Calculated properties

CaCo2P2 (space group P3221)
functional: evGW@r²SCAN
calculated widest gap near the Fermi level: 0.622 eV
calculated gap between filled and empty levels: 0.622 eV

InSb5Te9 (space group Cm, monoclinic), Br_Te center (site 4 of 9), Br doping level: 11.1%
functional: TASK
calculated widest gap near the Fermi level: 0.239 eV
calculated gap between filled and empty levels: 0.000 eV

monoclinic HfO2 (space group P21/c, monoclinic), Cd_Hf center, Cd doping level: 12.5%
functional: HSE
calculated widest gap near the Fermi level: 4.428 eV
net spin moment of the cell: 2 μB
largest spin moment on one atom: 0.591 μB
expt.: undoped HfO2 (monoclinic, P21/c): band gap 6.0 eV (approximate)

ordered GaSe0.75S0.25 (space group Pmc21, orthorhombic), As_Se center (site 3 of 3), substitution level 1/12
functional: HSE06+D3(BJ)
calculated widest gap near the Fermi level: 1.433 eV
calculated gap between filled and empty levels: 0.000 eV

Ni3V2O8 (space group Cmce, orthorhombic)
functional: HSE
calculated widest gap near the Fermi level: 3.679 eV
calculated gap between filled and empty levels: 3.679 eV
largest spin moment on one atom: 1.734 μB
expt.: band gap 2.35 eV (Kagome staircase, commensurate antiferromagnetic state, single crystal, 1.6 K, optical absorption), ordered moment 2.28 μB (single crystal, for Ni, 0.1 K, single-crystal neutron diffraction)

Ba2ZnO3 (space group C2/c), Y substituting for Ba (site 1 of 2), 1 in 8
functional: HSE
calculated widest gap near the Fermi level: 3.252 eV
calculated gap between filled and empty levels: 0.000 eV

Al4P3As (space group P3m1), Sb substituting for As, 1 in 4
functional: r²SCAN+rVV10
calculated widest gap near the Fermi level: 1.505 eV
calculated gap between filled and empty levels: 1.505 eV

ordered KTe0.5S1.5 (space group P21/c, monoclinic), Se_Te center, substitution level 1/4
functional: DD-r²SCANH
calculated widest gap near the Fermi level: 4.205 eV
calculated gap between filled and empty levels: 4.205 eV

Cs2NaIrCl6 (space group P-3m1)
functional: GGA-PBEsol
calculated widest gap near the Fermi level: 2.026 eV
calculated gap between filled and empty levels: 2.026 eV

CdCN2 (space group R-3m, rhombohedral), Ge_C center, substitution level 1/16
functional: HSE
calculated widest gap near the Fermi level: 2.866 eV
calculated gap between filled and empty levels: 2.866 eV

Zn2SnSiN4 (space group Pmn21, orthorhombic), Bi_Si center, substitution level 1/4
functional: r²SCAN
calculated widest gap near the Fermi level: 0.543 eV
calculated gap between filled and empty levels: 0.000 eV

hexagonal perovskite Ba5Ta4O15, H_O center (site 3 of 3), substitution level 1/15
functional: GGA-PBEsol
calculated widest gap near the Fermi level: 2.852 eV
calculated gap between filled and empty levels: 0.000 eV
expt.: undoped Ba5Ta4O15 (hexagonal layered perovskite, P-3m1): optical gap 3.97 eV (powder, 298 K, UV-vis diffuse reflectance)

ordered GaP0.875As0.125 (space group Fmm2, orthorhombic), Sb_P center (site 3 of 3), substitution level 1/14
functional: r²SCAN+SOC
calculated widest gap near the Fermi level: 1.383 eV
calculated gap between filled and empty levels: 1.383 eV

In2Ga2P3As (space group Amm2), neutral P-on-In antisite, 32-atom cell
functional: HSE
calculated widest gap near the Fermi level: 0.605 eV
calculated gap between filled and empty levels: 0.605 eV

Mg3Zn4S2Se5 (space group R3m, rhombohedral)
functional: r²SCAN+D3(BJ)
calculated widest gap near the Fermi level: 2.133 eV
calculated gap between filled and empty levels: 2.133 eV

Ba5Au2O8 (space group I4/mmm, tetragonal), V_O^0 center, 30-atom supercell
functional: HSE
calculated widest gap near the Fermi level: 2.524 eV
calculated gap between filled and empty levels: 2.524 eV

Li2SO4 (space group Cmcm, orthorhombic)
functional: HSE
calculated widest gap near the Fermi level: 8.300 eV
calculated gap between filled and empty levels: 8.300 eV

GeSi5 (space group Pm, monoclinic), As_Ge center, substitution level 1/8
functional: HSE
calculated widest gap near the Fermi level: 0.814 eV
calculated gap between filled and empty levels: 0.000 eV

CsCdZn3As3 (space group Pmm2), neutral As vacancy (next to 2 Cd and 6 Zn), 32-atom cell
functional: HSE
calculated widest gap near the Fermi level: 0.283 eV
calculated gap between filled and empty levels: 0.000 eV

BaCu4Se3 (space group Cmcm, orthorhombic), V_Se^0 center (3-fold site), 32-atom supercell
functional: r²SCAN+D3(BJ)+SOC
calculated widest gap near the Fermi level: 0.478 eV
calculated gap between filled and empty levels: 0.478 eV

In2Al4PAs5 (space group Cm, monoclinic), S_As center (site 3 of 5), substitution level 1/15
functional: GGA-PBEsol
calculated widest gap near the Fermi level: 1.079 eV
calculated gap between filled and empty levels: 0.000 eV

Cd4Al6O12S (space group I-43m), neutral O vacancy, 46-atom cell
functional: HSE
calculated widest gap near the Fermi level: 3.124 eV
calculated gap between filled and empty levels: 3.124 eV

SiSe2 (space group P21/c, monoclinic), Ag_Si center (site 1 of 2), Ag doping level: 6.25%
functional: rVV10
calculated widest gap near the Fermi level: 0.913 eV
calculated gap between filled and empty levels: 0.061 eV
expt.: undoped SiSe2 (phase not stated): band gap 2.4 eV

Mg3CdZn2Te6 (space group Cm, monoclinic), Cd_Mg^0 center (site 3 of 3), 36-atom supercell
functional: HSE
calculated widest gap near the Fermi level: 2.285 eV
calculated gap between filled and empty levels: 2.285 eV